{"compound": "Pt4CoNiCu8", "space_group": "P2/m", "method": "PBEsol", "a-axis lattice constant [angstrom]": 4.568, "b-axis length [angstrom]": 2.640, "lattice parameter c [angstrom]": 14.65, "ρ_calc [g/cc]": 13.29, "average nearest-neighbor distance [angstrom]": 2.526, "β angle of the conventional unit cell [deg]": 96.06}
{"compound": "Pb3SnHf2O9", "space_group": "P4/mmm", "system": "at 1.5 GPa", "method": "r2SCAN", "a-axis lattice constant [angstrom]": 4.102, "lattice parameter c [angstrom]": 12.24, "ρ_calc [g/cc]": 10.00, "average nearest-neighbor distance [angstrom]": 2.210, "average distance from the Hf site to its 6 nearest neighbors [angstrom]": 2.051}
{"compound": "TaWMo4CuIr", "space_group": "Pmm2", "method": "r2SCAN", "a-axis lattice constant [angstrom]": 4.930, "b-axis length [angstrom]": 4.952, "lattice parameter c [angstrom]": 5.026, "ρ_calc [g/cc]": 13.59, "average nearest-neighbor distance [angstrom]": 2.541, "distance from copper to the closest atom in its first coordination shell [angstrom]": 2.758}
{"compound": "W2Mo2NbCrC6", "space_group": "Cm", "system": "-2.4% biaxial strain in the (001) plane", "method": "r2SCAN", "a-axis lattice constant [angstrom]": 5.680, "b-axis length [angstrom]": 5.482, "lattice parameter c [angstrom]": 7.792, "ρ_calc [g/cc]": 10.81, "average nearest-neighbor distance [angstrom]": 2.139, "distance from tungsten to the closest atom in its first coordination shell [angstrom]": 2.154}
{"compound": "RbMgCuTe2", "space_group": "I-4m2", "method": "HSE06", "a-axis lattice constant [angstrom]": 4.436, "lattice parameter c [angstrom]": 15.49, "ρ_calc [g/cc]": 4.668, "average nearest-neighbor distance [angstrom]": 2.978, "distance from magnesium to the closest atom in its first coordination shell [angstrom]": 2.761, "longest Mg–X distance (X = first-shell neighbor) [angstrom]": 3.137}
{"compound": "CmPt2", "space_group": "Fd-3m", "method": "PBEsol", "a-axis lattice constant [angstrom]": 7.629, "ρ_calc [g/cc]": 19.06, "average nearest-neighbor distance [angstrom]": 2.852, "distance from platinum to the closest atom in its first coordination shell [angstrom]": 2.697, "longest Pt–X distance (X = first-shell neighbor) [angstrom]": 2.697}
{"compound": "Ag3AuHg2O8", "space_group": "P-1", "system": "-1% uniaxial deformation along [100]", "method": "HSE06", "a-axis lattice constant [angstrom]": 5.923, "b-axis length [angstrom]": 6.023, "lattice parameter c [angstrom]": 6.560, "ρ_calc [g/cc]": 9.659, "average nearest-neighbor distance [angstrom]": 2.045, "distance from mercury to the closest atom in its first coordination shell [angstrom]": 2.430}
{"compound": "Mn2CoNi", "space_group": "Cmmm", "method": "PBEsol", "a-axis lattice constant [angstrom]": 4.845, "b-axis length [angstrom]": 7.000, "lattice parameter c [angstrom]": 2.423, "ρ_calc [g/cc]": 9.194, "average nearest-neighbor distance [angstrom]": 2.423}
{"compound": "MnOsSi2", "space_group": "P2_1", "system": "at 3 gigapascals", "method": "PBEsol", "a-axis lattice constant [angstrom]": 4.583, "b-axis length [angstrom]": 4.616, "lattice parameter c [angstrom]": 4.583, "ρ_calc [g/cc]": 10.32, "average nearest-neighbor distance [angstrom]": 2.315, "distance from osmium to the closest atom in its first coordination shell [angstrom]": 2.365}
{"compound": "InB3N3P", "space_group": "Amm2", "method": "PBEsol", "a-axis lattice constant [angstrom]": 2.596, "b-axis length [angstrom]": 7.764, "lattice parameter c [angstrom]": 11.27, "ρ_calc [g/cc]": 3.220, "average nearest-neighbor distance [angstrom]": 1.567, "distance from indium to the closest atom in its first coordination shell [angstrom]": 2.226}
{"compound": "ZrCo5", "space_group": "F-43m", "method": "PBEsol", "a-axis lattice constant [angstrom]": 6.619, "ρ_calc [g/cc]": 8.840, "average nearest-neighbor distance [angstrom]": 2.462, "distance from zirconium to the closest atom in its first coordination shell [angstrom]": 2.746, "longest Zr–X distance (X = first-shell neighbor) [angstrom]": 2.866}
{"compound": "CrPd2", "space_group": "P21/m", "system": "-1.2% biaxial strain in the (001) plane", "method": "PBEsol", "a-axis lattice constant [angstrom]": 3.715, "b-axis length [angstrom]": 3.860, "lattice parameter c [angstrom]": 6.102, "ρ_calc [g/cc]": 10.54, "average nearest-neighbor distance [angstrom]": 2.647, "distance from palladium to the closest atom in its first coordination shell [angstrom]": 2.646}
{"compound": "NbWGe2Si2", "space_group": "C2/m", "method": "r2SCAN", "a-axis lattice constant [angstrom]": 8.765, "b-axis length [angstrom]": 3.297, "lattice parameter c [angstrom]": 6.614, "ρ_calc [g/cc]": 8.950, "average nearest-neighbor distance [angstrom]": 2.668, "β angle of the conventional unit cell [deg]": 111.8}
{"compound": "ordered Hg0.375Zn0.625S0.75Te0.25", "space_group": "P3m1", "system": "-0.5% uniaxial deformation along [0001]", "method": "r2SCAN", "a-axis lattice constant [angstrom]": 4.083, "lattice parameter c [angstrom]": 26.66, "ρ_calc [g/cc]": 5.938, "average nearest-neighbor distance [angstrom]": 2.418, "distance from sulfur to the closest atom in its first coordination shell [angstrom]": 2.298, "longest S–X distance (X = first-shell neighbor) [angstrom]": 2.555}
{"compound": "TaNbVO6", "space_group": "Cm", "system": "parallel spin configuration", "method": "PBEsol", "a-axis lattice constant [angstrom]": 9.843, "b-axis length [angstrom]": 3.697, "lattice parameter c [angstrom]": 6.683, "ρ_calc [g/cc]": 6.402, "average nearest-neighbor distance [angstrom]": 1.891}
{"compound": "magnesium oxide (MgO)", "space_group": "R3m", "method": "r2SCAN", "a-axis lattice constant [angstrom]": 3.251, "lattice parameter c [angstrom]": 23.20, "ρ_calc [g/cc]": 2.836, "average nearest-neighbor distance [angstrom]": 1.970, "lab value": "MgO (magnesia, Fm-3m): density 3.58 g/cm³"}
{"compound": "Ba2ScAuS6", "space_group": "Fm-3m", "method": "r2SCAN", "a-axis lattice constant [angstrom]": 9.856, "ρ_calc [g/cc]": 4.918, "average nearest-neighbor distance [angstrom]": 2.640}
{"compound": "Ir3Al", "space_group": "I4/mcm", "method": "r2SCAN", "a-axis lattice constant [angstrom]": 5.246, "lattice parameter c [angstrom]": 8.190, "ρ_calc [g/cc]": 17.79, "average nearest-neighbor distance [angstrom]": 2.536, "distance from aluminum to the closest atom in its first coordination shell [angstrom]": 2.507, "longest Al–X distance (X = first-shell neighbor) [angstrom]": 2.623}
{"compound": "Ag2CdGeSe3Te", "space_group": "Cm", "system": "+1% uniaxial deformation along [100]", "method": "HSE06", "a-axis lattice constant [angstrom]": 8.667, "b-axis length [angstrom]": 8.419, "lattice parameter c [angstrom]": 7.485, "ρ_calc [g/cc]": 5.658, "average nearest-neighbor distance [angstrom]": 2.517, "distance from silver to the closest atom in its first coordination shell [angstrom]": 2.652}
{"compound": "ScPt2Cd", "space_group": "P4/mmm", "system": "at 5 gigapascals", "method": "r2SCAN", "a-axis lattice constant [angstrom]": 3.390, "lattice parameter c [angstrom]": 5.873, "ρ_calc [g/cc]": 13.47, "average nearest-neighbor distance [angstrom]": 2.806, "distance from platinum to the closest atom in its first coordination shell [angstrom]": 2.800, "longest Pt–X distance (X = first-shell neighbor) [angstrom]": 2.976}
{"compound": "LaIn2BiSe4", "space_group": "P2/m", "system": "+2.4% (010) biaxial strain", "method": "r2SCAN", "a-axis lattice constant [angstrom]": 7.666, "b-axis length [angstrom]": 4.261, "lattice parameter c [angstrom]": 8.152, "ρ_calc [g/cc]": 5.873, "average nearest-neighbor distance [angstrom]": 3.078, "distance from indium to the closest atom in its first coordination shell [angstrom]": 3.300}
{"compound": "cubic hafnium(IV) nitride", "space_group": "I-43d", "system": "-1.2% uniaxial deformation along [111]", "method": "HSE06", "a-axis lattice constant [angstrom]": 6.684, "ρ_calc [g/cc]": 13.16, "average nearest-neighbor distance [angstrom]": 2.188, "distance from hafnium to the closest atom in its first coordination shell [angstrom]": 2.186, "longest Hf–X distance (X = first-shell neighbor) [angstrom]": 2.476, "mean ε_trans [%]": 0.360, "lab value": "unstrained Hf3N4 (I-43d): a = 6.701 Å (powder X-ray diffraction); unstrained Hf3N4 (cubic (c-Hf3N4), I-43d): density 13.06 g/cm³"}
{"compound": "RhSn2", "space_group": "Cmce", "method": "r2SCAN", "a-axis lattice constant [angstrom]": 12.31, "b-axis length [angstrom]": 6.330, "lattice parameter c [angstrom]": 6.318, "ρ_calc [g/cc]": 9.186, "average nearest-neighbor distance [angstrom]": 2.759, "distance from rhodium to the closest atom in its first coordination shell [angstrom]": 2.751, "lab value": "RhSn2 (CoGe2 type): density 9.39 g/cm³ (low-temperature form)"}
{"compound": "Sr2GeO2Te2", "space_group": "C2/m", "system": "at 1.5 gigapascals", "method": "HSE06", "a-axis lattice constant [angstrom]": 11.87, "b-axis length [angstrom]": 4.058, "lattice parameter c [angstrom]": 7.641, "ρ_calc [g/cc]": 5.651, "average nearest-neighbor distance [angstrom]": 2.303, "distance from strontium to the closest atom in its first coordination shell [angstrom]": 2.483}
{"compound": "Mn3B4", "space_group": "Immm", "system": "-1.6% (100) biaxial strain", "method": "PBEsol", "a-axis lattice constant [angstrom]": 2.972, "b-axis length [angstrom]": 2.892, "lattice parameter c [angstrom]": 12.43, "ρ_calc [g/cc]": 6.468, "average nearest-neighbor distance [angstrom]": 1.892, "distance from boron to the closest atom in its first coordination shell [angstrom]": 1.684, "lab value": "Mn3B4 (Immm): a = 2.96, b = 3.032, c = 12.86 Å (diffraction, on the paper's own axes); unstrained Mn3B4 (Immm): density 6.12 g/cm³"}
{"compound": "beta-Fe2PO5", "method": "r2SCAN", "remark": "not the ground state", "a-axis lattice constant [angstrom]": 5.351, "lattice parameter c [angstrom]": 12.52, "ρ_calc [g/cc]": 4.126, "average nearest-neighbor distance [angstrom]": 1.728, "lab value": "a = 5.336, c = 12.457 Å (293 K, diffraction); Fe2PO5 (α, Pnma): density 4.039 g/cm³ (single crystal)"}
{"compound": "KBaHgSb", "space_group": "F-43m", "method": "r2SCAN", "a-axis lattice constant [angstrom]": 8.315, "ρ_calc [g/cc]": 5.762, "average nearest-neighbor distance [angstrom]": 3.601}
{"compound": "CsPbBr3", "space_group": "Cmcm", "system": "-1% uniaxial strain along [100]", "method": "HSE06", "a-axis lattice constant [angstrom]": 4.488, "b-axis length [angstrom]": 15.43, "lattice parameter c [angstrom]": 11.48, "ρ_calc [g/cc]": 4.845, "average nearest-neighbor distance [angstrom]": 3.161, "distance from lead to the closest atom in its first coordination shell [angstrom]": 3.018, "lab value": "unstrained CsPbBr3 (orthorhombic, Pnma): density 4.86 g/cm³"}
{"compound": "strontium orthovanadate (Sr3V2O8)", "space_group": "C2", "method": "PBEsol", "a-axis lattice constant [angstrom]": 9.679, "b-axis length [angstrom]": 5.577, "lattice parameter c [angstrom]": 7.415, "ρ_calc [g/cc]": 4.538, "average nearest-neighbor distance [angstrom]": 1.882, "β angle of the conventional unit cell [deg]": 115.7}
{"compound": "chalcopyrite AgAlS2", "space_group": "I-42d", "method": "HSE06", "a-axis lattice constant [angstrom]": 5.737, "lattice parameter c [angstrom]": 10.38, "ρ_calc [g/cc]": 3.870, "average nearest-neighbor distance [angstrom]": 2.338, "distance from sulfur to the closest atom in its first coordination shell [angstrom]": 2.258, "longest S–X distance (X = first-shell neighbor) [angstrom]": 2.576, "lab value": "a = 5.695, c = 10.26 Å, density 3.94 g/cm³ (chalcopyrite)"}
{"compound": "La4SnPbO10", "space_group": "P2/m", "system": "+1.5% uniaxial deformation along [010]", "method": "HSE06", "a-axis lattice constant [angstrom]": 6.558, "b-axis length [angstrom]": 3.467, "lattice parameter c [angstrom]": 9.736, "ρ_calc [g/cc]": 7.815, "average nearest-neighbor distance [angstrom]": 2.240, "distance from tin to the closest atom in its first coordination shell [angstrom]": 2.049}
{"compound": "hafnium oxysulfide (HfOS)", "space_group": "P2_13", "method": "r2SCAN", "a-axis lattice constant [angstrom]": 5.681, "ρ_calc [g/cc]": 8.209, "average nearest-neighbor distance [angstrom]": 2.240, "distance from hafnium to the closest atom in its first coordination shell [angstrom]": 2.075, "longest Hf–X distance (X = first-shell neighbor) [angstrom]": 2.075, "lab value": "a = 5.682 Å (single crystal, X-ray diffraction)"}